Calculations on titania (TiO2) (space group P6_222) with SevenNet-l3i5 (machine-learned potential) yield a volume of 20 Å³/atom. Measurements on TiO2 (P42/mnm) find a volume of 10.41 Å³/atom (diffraction).

With PET-OMat-S+D3(BJ) (machine-learned potential), we obtain for zinc germanium nitride (ZnGeN2) (space group R3m) a volume of 12 Å³/atom. Measurements on ZnGeN2 (Pna21) find a volume of 11.40 Å³/atom (diffraction).

With PBE, we obtain for rocksalt tin(II) selenide a volume of 28 Å³/atom. When SnSe (Fm-3m) is measured, the volume is 27.27 Å³/atom (diffraction).

Calculations on zincblende cadmium telluride (space group F-43m) with r²SCAN yield a volume of 35 Å³/atom. In the lab, it shows a volume of 34.01 Å³/atom (diffraction).